Ba3Ho2P4S16 [Pbcn] by HSE06 (remark: 4f levels left out) -> calculated min. direct gap 3.48 eV
Na2Ti2As2O [I4/mmm] by r2SCAN+D3 (remark: in its own antiferromagnetic order) -> total magnetic moment per atom 0.00 μB/atom
Li2PbGeS4 [I-42m] by vdW-DF3-opt2 -> calculated min. direct gap 2.25 eV
monoclinic arsenic tritelluride by revTPSS, Reuss's bound, as under hydrostatic pressure -> bulk modulus 21 GPa [measured: bulk modulus 24 GPa (powder, high-pressure X-ray diffraction)]
rock-salt MgS [Fm-3m] by r2SCAN0 (remark: without LO-TO splitting) -> highest phonon wavenumber at q = 0 (without LO–TO splitting) 239 cm-1 [measured: highest zone-centre phonon 240 cm⁻¹ (infrared spectroscopy)]
B2 MgAg [Pm-3m] by BEEF-vdW -> bulk modulus 59 GPa [measured: bulk modulus 66.2 GPa (beta', single crystal, 250 K, from single-crystal elastic constants)]
zircon-type dysprosium vanadate by vdW-DF2 -> shear modulus (isotropic average) 49.5 GPa, effective isotropic Young modulus Y 131 GPa, isotropic Poisson's ratio 0.326, elastic constant C11 232 GPa, elastic constant C12 42.9 GPa, elastic constant C13 78.9 GPa [measured: C11 242 GPa, C12 50 GPa (tetragonal I4_1/amd, 298 K, Brillouin scattering)]
osmium(VIII) oxide [C2/c] by LDA -> E_form -1.14 eV per atom [measured: formation enthalpy -94.2 kcal/mol (yellow, 298 K)]
chalcopyrite copper aluminum sulfide by BEEF-vdW -> bulk modulus 75 GPa [measured: bulk modulus 94 GPa (chalcopyrite)]
NaIn(TeO3)2 [Pbca] by revPBE -> cell volume per atom 16.5 Å^3/atom [measured: volume 14.96 Å³/atom (298 K, diffraction)]
cubic hafnium(IV) nitride [I-43d] by revPBE+D3 -> cell volume per atom 10.6 Å^3/atom [measured: volume 10.75 Å³/atom (diffraction)]
LaAgSb2 [P4/nmm] by HSE06 -> E_form -0.88 eV per atom
daubréelite (iron chromium sulfide) by vdW-DF3-opt2 -> a 9.802 Å [measured: a = 9.966 Å (daubreeite, spinel type, 298 K, X-ray diffraction)]
KAg2SbS3 [P-1] by PBE -> calculated band gap 1.66 eV
Li4GeS4 [Pnma] by vdW-DF3-opt2 -> cell volume per atom 18.4 Å^3/atom [measured: volume 18.59 Å³/atom (diffraction)]
rutile (titania), r²SCAN-relaxed geometry by LC-ωPBE -> calculated band gap 8.79 eV [measured: band gap 3.03 eV (rutile)]